Calculated properties

Crystal & Space group & Case & Method & Remark & Electron affinity [eV] & experiment \\
\hline
(11-20) rhombohedral ordered AlP$_{0.75}$Sb$_{0.25}$ surface & R3m, No. 160 & 4.0 Å film & r2SCAN meta-GGA & - & 3.7 & - \\
GaPO4 & I-4 & (100) surface, 7.4 Å film & PBE0@PBE & - & 4.5 & - \\
(001) tetragonal Rb$_5$H$_4$Cl surface & I4/mmm, No. 139 & 9.3 Å film & r2SCAN meta-GGA & - & 0.6 & - \\
(11-20) trigonal GaAuTe$_2$ surface & P3m1, No. 156 & 6.6 Å film & optB88-vdW & - & 4.8 & - \\
hexagonal GaS & - & nanosheet, 2 layers & PBE+D3 & - & 3.8 & - \\
(11-20) w-BN surface & - & 7.6 Å film & DFT (PBEsol) & - & 2.8 & BN (cubic, F-43m): electron affinity -0.3 eV \\
(110) B1 CaTe surface & - & 11.1 Å film & DFT-LDA & - & 2.8 & CaTe (Fm-3m): electron affinity 3.53 eV (temperature dependence of conductivity and thermionic emission) \\
θ-Al2O3 & C2/m & (100) surface, 11.5 Å film & HSE06@PBE & - & 2.2 & Al2O3 (amorphous): electron affinity 3 eV \\
(0001) corundum-type In$_2$O$_3$ surface & - & 7.4 Å film & rev-vdW-DF2 & - & 5.3 & In2O3 (Ia-3): electron affinity 4.5 eV \\
monoclinic ordered SnS$_{1.5}$Se$_{0.5}$ & Pm, No. 6 & nanosheet, 1 layer & DFT-LDA & doubtful & 5.5 & - \\
(001) monoclinic HfO$_2$ surface & - & 5.2 Å film & DFT (PBEsol) & - & 3.0 & HfO2 (phase not stated): electron affinity 2.7 eV \\
stishovite (SiO$_2$) & - & (100) surface plane, 8.4 Å film & DFT-LDA & - & 4.2 & SiO2 (amorphous): electron affinity 0.9 eV (298 K) \\
HT-CoLiO₂ & - & (11-20) surface, film thickness 8.5 Å & r2SCAN meta-GGA & - & 4.4 & - \\
(010) monoclinic BiCdO$_2$Br surface & P2$_1$/m, No. 11 & 8.4 Å film & PBE+D3(BJ) & - & 3.4 & - \\
(11-20) rhombohedral PbMgSeTe surface & R3m, No. 160 & 4.3 Å film & DFT-LDA & - & 3.6 & - \\
rhombohedral Bi$_2$Se$_3$ & R-3m, No. 166 & nanosheet, 1 layer & HSE06@PBE & - & 4.8 & - \\